DFT results

compound; symmetry; case; theory; remark; result; lab value
WNb2Al9; Fmmm; -; r2SCAN+SOC; -; volume 15.4 A^3/atom; -
TiCo3Ga4; P4/mmm; -; MACE-MPA-0 (machine-learned potential); -; minimum optical phonon frequency ω_min at the Γ point (imaginary modes negative) 85.21 cm^-1; -
Hf2TiSiO8; I-4m2; -; PET-OMAD-S (machine-learned potential); -; "transverse wave speed c_T in a polycrystalline solid 3.384 km/s; θ_D from elastic constants 503.3 K"; -
Y2PtZn; P4/mmm; -; optB86b-vdW; -; enthalpy of formation -0.83 eV atom⁻¹; -
Ga5AlN6; Cmmm; under biaxial strain of +2% in the (001) plane; DFT (PBEsol); doubtful; "mean electronic dielectric constant ε_∞ 7.857; directionally averaged long-wavelength refractive index 2.803"; -
Sr2Ir2AlSi; P4mm; -; vdW-DF-cx; -; theoretical energy gap 0.00 eV; -
ordered ZnS0.6Se0.2Te0.2; Imm2; -; PET-MAD-S 1.6 (machine-learned potential); -; minimum optical phonon frequency ω_min at the Γ point (imaginary modes negative) 51.85 cm^-1; -
FeO2; P4_2/mnm; -; DFT (PBEsol); "not the ground state; doubtful"; volume 8.5 A^3/atom; FeO2 (P1): volume 14.21 Å³/atom (diffraction)
ilmenite-type CaPbO3; R-3; -; DFT-LDA; -; electron band mass 0.34 m_0; -
MgLu3Y2; P4/mmm; -; r2SCAN meta-GGA; -; minimum optical phonon frequency ω_min at the Γ point (imaginary modes negative) 12.72 cm^-1; -
skutterudite IrSb3; -; under biaxial strain of -1.6% in the (111) plane; HSE06 hybrid DFT; -; theoretical energy gap 0.74 eV; -
MgNiZn; Imma; -; DFT (PBEsol); -; "longitudinal wave speed c_L in a polycrystal 5.561 km/s; transverse wave speed c_T in a polycrystalline solid 3.071 km/s; θ_D from elastic constants 422.4 K"; -